Computed values

At the r2SCAN+D4 level, a neutral bismuth vacancy (V_{Bi}) in tetragonal bismuth oxybromide (24-atom cell, chemical potentials of the pure elements) (remark: doubtful: it includes the strain energy of another functional's geometry) shows a ΔEf of 7.40 eV.

According to PBE+D3(BJ), a nanosheet of orthorhombic ordered W₀.₅Mo₀.₅S₂ (space group Pmma) (3L) has an ionization potential of 5.22 eV.

At the MACE-MPA-0 (machine-learned potential) level, orthorhombic CsRbSnClI₅ (space group Imm2) shows a volume per atom of 45.6 Å^3/atom.

At the GGA-PBE level, the cubic strontium fluoride (311) surface (space group Fm3̄m) (film thickness 10.4 Å) (remark: doubtful: it includes the strain energy of another functional's geometry) shows a surface energy γ of 0.88 J/m^2. Experimentally, SrF2 (fluorite, Fm-3m) has a surface energy of 0.42 J/m² (controlled cleavage).

At the PET-MAD-S 1.6 (machine-learned potential) level, the (001) surface of WMo (space group Pmmm) (15.6 Å film) shows a surface energy γ of 3.27 J/m^2.

According to r2SCAN meta-GGA, a (101̄0)-oriented surface of greenockite (cadmium sulfide) (film thickness 7.3 Å) has an ionization potential of 6.21 eV. As measured, CdS (P63mc) has an ionisation energy of 7.26 eV (photoemission).

According to rigid-ion Morse (force field), the monoclinic ordered Ge₀.₅Si₀.₅O₂ (010) surface (space group P2₁/c) (film thickness 8.7 Å) has a surface energy γ of 1.89 J/m^2.

At the MACE-MPA-0 (machine-learned potential) level, a neutral oxygen vacancy (V_{O}) in zinc aluminate spinel (28-atom cell, chemical potentials of the pure elements) shows a ΔEf of 6.31 eV.

According to GGA-PBE, the orthorhombic platinum silicide (001) surface (space group Pnma) (film thickness 6.0 Å) has a surface energy γ of 1.40 J/m^2.

According to HSE06@PBE, a sheet of MoSSe (space group P-3m1) (1 layer) has a calculated band-gap energy of 2.26 eV. Experimentally, MoSSe (P3m1) has an optical gap of 1.68 eV (film, 1 layer, photoluminescence).

According to PET-OMAD-S (machine-learned potential), the hexagonal hafnium molybdenum nitride HfMoN₂ (112̄0) surface (space group P6̄m2) (film thickness 4.5 Å) has a surface energy γ of 1.77 J/m^2.

According to GGA-PBEsol, hexagonal zinc telluride (space group P6₃mc) has a volume per atom of 28.0 Å^3/atom. When it is measured, the volume is 27.59 Å³/atom (diffraction).

At the GGA-PBEsol level, a neutral In vacancy (site 3 of 3) in ScIn3Al2N6 (space group P3m1) (36-atom cell) shows an average outward movement of the atoms coordinating the defect site of 0.152 Å and a largest displacement of a host atom of 0.271 Å.

At the r2SCAN meta-GGA level, calcium incorporated on the potassium sublattice (Ca_{K}) in rhombohedral potassium metaantimonate (space group R3̄) (1 out of 8) shows a cell parameter a of 5.454 Å, a c of 17.75 Å, an avg. dopant–NN distance (6 neighbors) of 2.577 Å and a change in average atomic volume of -0.989 %.

According to PBE+D3, the cubic aluminum arsenide (110) surface (film thickness 16.1 Å) (remark: doubtful: it includes the strain energy of another functional's geometry) has a surface energy γ of 0.90 J/m^2.

According to HSE06@PBE, triclinic indium aluminum gallium phosphide In₈Al₃GaP₁₂ (space group P1) has a calculated band-gap energy of 1.92 eV.

According to GGA-PBEsol, a thin (101̄0)-oriented layer of tantalum nitride (~8 Å thick) has a WF of 4.38 eV.

At the revPBE level, the tetragonal zirconium silver zinc carbide ZrAgZnC₂ (100) surface (space group I4̄m2) (film thickness 6.1 Å) (remark: doubtful) shows a mean density of states in a window of roughly ±0.2 eV centred on EF of 0.111 states/eV per atom.

At the GGA-PBE level, the (010) surface of FeAsS (space group P21/c) (11.2 Å film) (remark: doubtful) shows an EA of 4.67 eV.

At the SevenNet-l3i5 (machine-learned potential) level, a neutral palladium vacancy (V_{Pd}) in trigonal palladium(II) selenide (space group P3̄m1) (36-atom supercell, Pd-rich conditions) shows a ΔEf of -0.18 eV.

According to GGA-PBEsol, the tetragonal hafnium titanium niobium nitride HfTiNbN₃ (110) surface (space group I4mm) (film thickness 8.7 Å) has a mean density of states in a window of roughly ±0.2 eV centred on EF of 0.413 states/eV per atom.

At the r2SCAN+rVV10 level, a thin (100)-oriented layer of La-Cu-Al compound LaCuAl₃ (~8 Å thick) shows a mean density of states in a window of roughly ±0.2 eV centred on EF of 0.563 states/eV per atom.

At the GGA-PBE level, the cubic Mn-Al compound Mn₃Al (110) surface (space group Fm3̄m) (film thickness 6.1 Å) (remark: not the ground state; doubtful: the cells may be in different spin or electronic states, so their differences needn't come from the stated change) shows a mean density of states in a window of roughly ±0.2 eV centred on EF of 0.922 states/eV per atom, a spin polarization around the Fermi energy of 0.64 % and a largest atomic spin magnetic moment of 2.859 μ_B.

At the rev-vdW-DF2 level, the monoclinic ordered Hf₀.₅Zr₀.₅O₂ (010) surface (space group Pc) (film thickness 10.5 Å) (remark: doubtful: it includes the strain energy of another functional's geometry) shows a surface energy γ of 1.57 J/m^2.

According to GGA-PBEsol, a neutral vanadium-on-strontium antisite in tetragonal strontium scandium vanadium oxide Sr₂ScVO₆ (space group I4/m) (cell size N_atoms = 30) (remark: doubtful) has a largest atomic spin magnetic moment of 1.342 μ_B.

At the GGA-PBEsol level, the L12 Pd₃Fe (111) surface (film thickness 8.8 Å) shows a WF of 5.12 eV.

According to vdW-DF-cx, monoclinic Sn₂PtS₂Se₄ (space group Cm) (remark: doubtful: it includes the strain energy of another functional's geometry) has a formation energy of -0.44 eV per atom.

At the r2SCAN meta-GGA level, a neutral titanium-on-iridium antisite (Ti_{Ir}) in monoclinic titanium iridium palladium silicide Ti₂IrPdSi₄ (space group Pm) (cell size N_atoms = 32) shows a mean density of states in a window of roughly ±0.4 eV centred on EF of 0.442 states/eV per atom.

At the AM05 level, iron incorporated on the iridium sublattice (Fe_{Ir}) in orthorhombic palladium cobalt iridium silicide PdCoIr₂Si₈ (space group Cmmm) (1 out of 4) (remark: doubtful: it includes the strain energy of another functional's geometry) shows a ΔE_sub of 0.49 eV.

According to GGA-PBEsol, a neutral platinum-on-cobalt antisite (Pt_{Co}) in monoclinic CoPt₃Ge₂Si₂ (space group Pm) (cell size N_atoms = 32) has an average outward movement of the atoms coordinating the defect site of 0.077 Å and a largest displacement of a host atom of 0.155 Å.

At the GGA-PBEsol level, the K2NiF4-type Ba₂ZrS₄ (100) surface (film thickness 9.9 Å) shows an ionization potential of 4.60 eV.

At the SevenNet-0+D3(BJ) (machine-learned potential) level, the tetragonal barium indium oxide Ba₃In₂O₆ (101) surface (space group I4/mmm) (film thickness 12.3 Å) shows a surface energy γ of 0.82 J/m^2.